Calculated properties

Mg<sub>2</sub>Pt<sub>9</sub>Rh [P4/mmm] by r2SCAN -> average volume per atom 15 Å³/atom
Ba<sub>5</sub>Ga<sub>2</sub>Sn<sub>5</sub> [C2/m] by r2SCAN -> ⟨V<sub>Bader</sub>⟩(Ba) 31.0 Å³, ⟨V<sub>Bader</sub>⟩(Ga) 26.9 Å³, ⟨V<sub>Bader</sub>⟩(Sn) 45.2 Å³
BaO<sub>6</sub>Sr<sub>2</sub>Te [P2<sub>1</sub>/c] by r2SCAN shifted to the HSE06 gap -> direct optical absorption onset E<sub>onset</sub> at 1 μm⁻¹ 5.53 eV, calculated absorption onset energy minus bandgap 0.59 eV, direct optical absorption onset E<sub>onset</sub> at 10 μm⁻¹ 6.05 eV, 589 nm absorption coefficient due to k-conserving transitions 0.00 per μm, ideal solar cell efficiency η (thickness L = 0.5 μm, direct absorption) 0.0 %
Sr2Pd2In [C2/c] by r2SCAN -> magnitude of e²qQ/h at the In site 86.4 MHz, highest-frequency In NQR line 14.4 MHz
ordered Rb<sub>0.5</sub>Na<sub>0.5</sub>GeAs [P3m1] by r2SCAN+rVV10 -> ab-plane effective electron mass 0.23 m_e, electron m* (∥ c) 0.48 m_e
Al2Se3 [Cc] by r2SCAN -> E<sub>f</sub> -1.0 eV per atom [expt.: formation enthalpy = -566.8 kJ/mol (powder, 298 K, tabulated standard enthalpy of formation)]
GaK<sub>6</sub>Na<sub>3</sub>Sb<sub>4</sub> [P6<sub>3</sub>/mmc] by r2SCAN+rVV10 shifted to the HSE06 gap -> calculated absorption onset energy minus bandgap 0.13 eV, direct optical absorption onset E<sub>onset</sub> at 10 μm⁻¹ 2.07 eV, 589 nm absorption coefficient due to k-conserving transitions 13 per μm, ideal solar cell efficiency η (thickness L = 0.5 μm, direct absorption) 28.2 %
O<sub>2</sub>PTi<sub>3</sub> [P-3m1] by r2SCAN -> bulk modulus K 163 GPa
C<sub>3</sub>Cr<sub>4</sub>Ge<sub>3</sub>Ti<sub>2</sub> [C2/c] by r2SCAN -> DOS at E<sub>F</sub> 0.57 per eV per atom
LiPaS<sub>4</sub>Y [Imma] by r2SCAN+rVV10 -> energy above the hull (EAH) 68 meV atom⁻¹, atomisation energy per atom 5.57 eV per atom, ρ 4.25 g/cm³, formation energy with SOC -1.982 eV per atom
AuFe<sub>2</sub>I<sub>8</sub>Rb [C2/m] by r2SCAN+U+rVV10 -> shortest Fe–I distance 2.55 angstrom, shortest Au–I distance 2.69 angstrom, shortest Rb–I distance 3.65 angstrom
Na<sub>6</sub>O<sub>6</sub>Po [R-3] by r2SCAN with spin–orbit coupling -> valence-band spin-splitting energy 0.00 meV, valence-band spin-splitting coefficient α 0.00 eV Å, spin splitting of the conduction band 0.00 meV, SOC-induced spin-splitting parameter α (conduction band) 0.00 eV Å